Computed values

Measurements on the (110) surface of GaP (F-43m) find an ionisation energy of 6.01 eV ((110) face). At the DFT (PBEsol) level, cubic gallium monophosphide(110) (d_slab = 13.5 Å) shows an ionization potential of 5.29 eV.

At the HSE06@PBE level, ordered Mg0.5Zn0.5O(11-20) [P3m1] (d_slab = 4.9 Å) shows an ionization potential of 7.15 eV.

When the (110) surface of ZnS (F-43m) is measured, the ionisation energy is 7.5 eV ((110) face, photoemission). According to HSE06@PBE, cubic zinc monosulfide(110) (d_slab = 7.6 Å) has an ionization potential of 6.88 eV.

According to HSE06@PBE, ordered Mg0.25Cd0.5Zn0.25S(11-20) [P3m1] (d_slab = 6.0 Å) has an ionization potential of 6.79 eV.

According to DFT (PBE), a (10-10) film of ZnO (about 11 Å thick, with Mg for the outermost Zn) has an ionization potential of 5.13 eV.

According to HSE06@PBE, Mg3SSeTe(11-20) [P3m1] (d_slab = 8.5 Å) has an ionization potential of 6.22 eV.

According to HSE03, the (110) surface of ZnSnSb2 [I-42d] (6.7 Å film) has an ionization potential of 4.83 eV.

According to r2SCANh, zinc-blende Si0.5Ge0.5(110) [F-43m] (13.9 Å thick hydrogen-passivated film) has an ionization potential of 4.87 eV.